{"formula": "TaNbO5", "sg": "Pm, no. 6", "case": "under an applied pressure of 8 GPa", "xc": "GW (G₀W₀@PBE)", "calculated lowest direct band-gap energy E_dir [eV]": 4.634}
{"formula": "MoSSe", "sg": "P-6m2, no. 187", "xc": "HSE", "calculated lowest direct band-gap energy E_dir [eV]": 1.249}
{"formula": "alpha-quartz SiO2", "case": "under uniaxial strain of +2.25% in the [0001] direction", "xc": "GGA-PBEsol", "calculated lowest direct band-gap energy E_dir [eV]": 5.937, "measured": "unstrained SiO2 (P42/mnm): optical gap 8.75 eV (single crystal, 290 K, optical absorption threshold)"}
{"formula": "Li5PH2", "sg": "P4/mmm", "xc": "vdW-DF-cx", "calculated lowest direct band-gap energy E_dir [eV]": 0.645}
{"formula": "Mg2ZrGeO6", "sg": "R3", "xc": "LAK", "calculated lowest direct band-gap energy E_dir [eV]": 4.690}
{"formula": "TaVO5", "sg": "Pmn21, no. 31", "case": "biaxial ε∥ = +1.6%, (010) plane", "xc": "PBE0+D3(BJ)", "calculated lowest direct band-gap energy E_dir [eV]": 3.995}
{"formula": "Cd2SSe", "sg": "R3m", "case": "+1.5% biaxial strain in the (0001) plane, other dimensions held", "xc": "vdW-DF", "calculated lowest direct band-gap energy E_dir [eV]": 0.506}
{"formula": "In2GaP3", "sg": "I-4m2, no. 119", "case": "biaxial ε∥ = -1%, (001) plane", "xc": "r²SCAN", "calculated lowest direct band-gap energy E_dir [eV]": 1.257}
{"formula": "GeBiSbTe4", "case": "free-standing 2D crystal", "xc": "HSE", "calculated lowest direct band-gap energy E_dir [eV]": 0.793}
{"formula": "Rb2Se5", "sg": "P212121, no. 19", "xc": "GGA-PBE", "calculated lowest direct band-gap energy E_dir [eV]": 1.089}
{"formula": "Hf3SnO8", "sg": "C222, no. 21", "xc": "LAK", "calculated lowest direct band-gap energy E_dir [eV]": 4.882}
{"formula": "HfZrSnS6", "sg": "P3m1, no. 156", "xc": "rev-vdW-DF2", "calculated lowest direct band-gap energy E_dir [eV]": 1.503}